Simulation summary

monoclinic Ag₂Cu₅ (space group C2/c, #15) was studied in PBEsol, where its density of states within about 0.4 eV of the Fermi energy equals 0.309 states/eV per atom.
Within PBEsol, Sn4Ge7C5 (space group Pm) is found to have a density of states within about 0.4 eV of the Fermi energy of 0.273 states/eV per atom.
Within PBEsol, monoclinic Sc₅BiSiSe₃S₂ (space group Cm, #8) is found to have a density of states within about 0.4 eV of the Fermi energy of 0.413 states/eV per atom.
tetragonal Na₂Fe₂OSe₂ (space group I4/mmm, #139) (spins up-down-up-down) was studied in BLYP, where its density of states within about 0.4 eV of the Fermi energy equals 0.474 states/eV per atom, its largest atomic spin magnetic moment equals 3.444 μ_B and its energy difference E − E(ferromagnetic start) equals -8.297 meV per Fe atom. As measured, Na2Fe2OSe2 (I4/mmm) has an ordered moment of 3 μB (powder, for Fe, 57Fe Mössbauer hyperfine field extrapolated to 0 K).
Within rev-vdW-DF2, W3ZrS7Te (space group P3m1) (-1.6% biaxial strain in the (0001) plane) is found to have a density of states within about 0.4 eV of the Fermi energy of 0.169 states/eV per atom, an E(ε) − E(0) of 8.010 meV per atom and a ⟨σ∥⟩ (tension positive) of -4.056 GPa.
Within vdW-DF-C09, orthorhombic ZrTaMo₂S₈ (space group Pmm2, #25) (+1% biaxial strain in the (010) plane) is found to have a density of states within about 0.4 eV of the Fermi energy of 0.536 states/eV per atom.
Within r²SCAN, hexagonal Ag₉InSn₂ (space group P6̄m2, #187) is found to have a density of states within about 0.4 eV of the Fermi energy of 0.293 states/eV per atom.
cubic ordered W₀.₀₆₂₅Mo₀.₉₃₇₅ (space group Pm3̄m, #221) was studied in r²SCAN+SOC, where its density of states within about 0.4 eV of the Fermi energy equals 0.609 states/eV per atom.
Within vdW-DF3-opt1, triclinic PdPt₃Si₄ (space group P1̄, #2) (-4.5% uniaxial strain along [100]) is found to have a density of states within about 0.4 eV of the Fermi energy of 0.262 states/eV per atom.
Within rev-vdW-DF2, tetragonal CuCo₂Al₃ (space group I4/mmm, #139) (+2.25% shear strain between [100] and [001]) is found to have a density of states within about 0.4 eV of the Fermi energy of 0.503 states/eV per atom.
monoclinic Ta₄ReTe₁₀ (space group Cm, #8) (+1% biaxial strain in the (001) plane) was studied in HSE06, where its density of states within about 0.4 eV of the Fermi energy equals 0.350 states/eV per atom.
Within rVV10, cubic CoO (space group F4̄3m, #216) (spins parallel) is found to have a density of states within about 0.4 eV of the Fermi energy of 1.081 states/eV per atom, a spin polarization near EF of -28.47 % and a largest atomic spin magnetic moment of 2.118 μ_B. Measurements on CoO (NaCl type) find an ordered moment of 3.8 μB (for Co, low temperature, type 2 structure, moment 11.5 deg from [001], neutron diffraction).